Crystal & Symmetry & experiment & Method & Remark & Result \\
\hline
InGa₅B₂O₁₂ & P2₁/m & - & r²SCAN & or more & hole effective mass in the heaviest direction 50 m_e \\
VSbO₄ & C2/c & - & r²SCAN & - & hole effective mass in the heaviest direction 6.02 m_e; splitting between the top two valence bands at the VBM 1.12 eV; minimum CB to CB+1 separation ΔE_min around the CBM 0.10 eV; smallest separation ΔE_min to the next band for near-edge hole states 0.78 eV \\
BaZn₂P₂ & P3̄m1 & - & r²SCAN & - & hole effective mass in the heaviest direction 0.71 m_e; splitting between the top two valence bands at the VBM 0.00 eV; minimum CB to CB+1 separation ΔE_min around the CBM 1.18 eV; smallest separation ΔE_min to the next band for near-edge hole states 0.00 eV; abs(Ec↑ − Ec↓) 0.00 eV; energy separation between the VBM and the opposite-spin valence band edge 0.00 eV \\
LiSrN & P4₂/mmc & - & r²SCAN+rVV10 & - & hole effective mass in the heaviest direction 2.82 m_e; splitting between the top two valence bands at the VBM 0.39 eV; minimum CB to CB+1 separation ΔE_min around the CBM 1.53 eV; smallest separation ΔE_min to the next band for near-edge hole states 0.30 eV; heavier-carrier mean m* 1.61 m_e; contrast between electron and hole directions 2.1 \\
galena (PbS) & Fm3̄m & hole mass = 0.1 m_e (approximate) & r²SCAN+rVV10 & - & hole effective mass in the heaviest direction 0.16 m_e; splitting between the top two valence bands at the VBM 1.92 eV; minimum CB to CB+1 separation ΔE_min around the CBM 1.50 eV; smallest separation ΔE_min to the next band for near-edge hole states 1.82 eV \\
BaMnAsF & P4/nmm & - & r²SCAN & or more & hole effective mass in the heaviest direction 50 m_e \\
Sn₂TeI₂ & R3̄m & - & r²SCAN & - & hole effective mass in the heaviest direction 0.62 m_e; splitting between the top two valence bands at the VBM 1.60 eV; minimum CB to CB+1 separation ΔE_min around the CBM 0.34 eV; smallest separation ΔE_min to the next band for near-edge hole states 1.36 eV; mean intralayer effective mass of holes with the r²SCAN functional 0.24 m_e \\
CuFeS₂ & I4̄2d & - & r²SCAN+rVV10 & - & hole effective mass in the heaviest direction 2.43 m_e; splitting between the top two valence bands at the VBM 0.07 eV; minimum CB to CB+1 separation ΔE_min around the CBM 0.14 eV; smallest separation ΔE_min to the next band for near-edge hole states 0.00 eV \\
NaMnP & P4/nmm & - & r²SCAN+rVV10 & - & hole effective mass in the heaviest direction 19.65 m_e; splitting between the top two valence bands at the VBM 0.00 eV; minimum CB to CB+1 separation ΔE_min around the CBM 0.00 eV; smallest separation ΔE_min to the next band for near-edge hole states 0.00 eV; abs(Ec↑ − Ec↓) 0.00 eV; energy separation between the VBM and the opposite-spin valence band edge 0.00 eV \\
BaBiBS₄ & C2/m & - & r²SCAN & - & hole effective mass in the heaviest direction 8.16 m_e; splitting between the top two valence bands at the VBM 0.39 eV; minimum same-k energy spacing from the lowest conduction band to the next near the conduction band minimum 0.07 eV; smallest separation ΔE_min to the next band for near-edge hole states 0.19 eV \\
4H-SnS₂ & P6₃mc & - & r²SCAN+rVV10 & - & hole effective mass in the heaviest direction 3.66 m_e; splitting between the top two valence bands at the VBM 0.48 eV; minimum CB to CB+1 separation ΔE_min around the CBM 0.31 eV; smallest separation ΔE_min to the next band for near-edge hole states 0.02 eV; Nv*K* (holes) 9.8 \\
TlSbS2 & R3 & - & r²SCAN+rVV10 & - & hole effective mass in the heaviest direction 0.62 m_e; splitting between the top two valence bands at the VBM 0.12 eV; minimum CB to CB+1 separation ΔE_min around the CBM 0.01 eV; smallest separation ΔE_min to the next band for near-edge hole states 0.04 eV; maximum electron or hole effective mass over all directions 0.62 m_e \\
wurtzite ZnS & - & hole mass = 1.4 m_e (along c, top) & r²SCAN & - & hole effective mass in the heaviest direction 1.479 m_e; splitting between the top two valence bands at the VBM 0.00 eV \\
LiSbSe₂ & Fd3̄m & - & r²SCAN & - & hole effective mass in the heaviest direction 0.87 m_e; splitting between the top two valence bands at the VBM 0.68 eV; minimum CB to CB+1 separation ΔE_min around the CBM 0.29 eV; smallest separation ΔE_min to the next band for near-edge hole states 0.00 eV; maximum electron or hole effective mass over all directions 0.87 m_e \\
Ac2CCl2 & R-3m & - & r²SCAN+D4 & or more & hole effective mass in the heaviest direction 50 m_e \\
CuTeSCl & P2₁/c & - & r²SCAN+rVV10 & - & hole effective mass in the heaviest direction 5.84 m_e; splitting between the top two valence bands at the VBM 0.07 eV; minimum CB to CB+1 separation ΔE_min around the CBM 0.00 eV; smallest separation ΔE_min to the next band for near-edge hole states 0.00 eV; mh* (lightest in-plane direction) 2.26 m_e; in-plane m*h,max/m*h,min 1.2 \\